Calculated properties

When Ag2Se [Cmce, No. 64] is calculated with LDA, the transverse sound velocity v_t of the polycrystalline aggregate is 1.190 km s⁻¹ and the elastic Debye temperature θ_D is 151.3 K. In experiments on Ag2Se (P212121), the Debye temperature is 141 K (298 K).
We ran AM05 on HfTiW2Mo2 [Imm2, No. 44] (-1% biaxial strain parallel to (001)) and found that its DOS within ~0.2 eV of E_F is 0.485 states/eV per atom.
We ran PBEsol on BaSrHfTiO6 [P4_2/mmc, No. 131] (remark: doubtful) and found that its hole effective mass m_h* harmonically averaged over directions is 1.265 m_0.
We ran GFN1-xTB (tight binding) on Ni4Si3Ge [Pm] (remark: doubtful: it relaxed to a cell whose proportions differ from the given one's by over 8%) and found that its lowest optical phonon frequency at Γ (imaginary shown as negative) is 77.35 cm⁻¹.
When Ga3AlAs4 [Cm] is calculated with PBEsol, the hole effective mass m_h* harmonically averaged over directions is 0.129 m_0.
We ran PBE on MgGeN2 [R3m, No. 160] (+1% biaxial strain parallel to (0001)) (remark: without LO-TO splitting) and found that its highest Γ-point phonon frequency is 787 cm⁻¹.
We ran MACE-MPA-0 (machine-learned potential) on GeBiSbSe4 [I-4m2, No. 119] and found that its lowest optical phonon frequency at Γ (imaginary shown as negative) is -112.3 cm⁻¹.
When HfVO4 [Cmmm, No. 65] (pressurized to 8 GPa) is calculated with PBE+U, the magnetic moment is 0.17 μB per atom.
We ran PBEsol on NiAl3 [C2/m, No. 12] and found that its DOS within ~0.2 eV of E_F is 0.465 states/eV per atom.
When Ta2B [I4/mcm] is calculated with LDA (remark: doubtful: it includes the strain energy of another functional's geometry), the formation energy per atom is -0.54 eV per atom.
When InGa2As3 [I-4m2, No. 119] (-1.2% biaxial strain parallel to (001)) is calculated with PBEsol (remark: doubtful: the gap is so narrow that the bands may be crossed or inverted), the theoretical electronic band gap is 0.02 eV.
When Zr3GeO8 [Amm2] is calculated with PBE, the mean atomic volume is 11.4 Å3/atom. In the lab, Zr3GeO8 (I-42m) shows a volume of 10.91 Å³/atom (diffraction).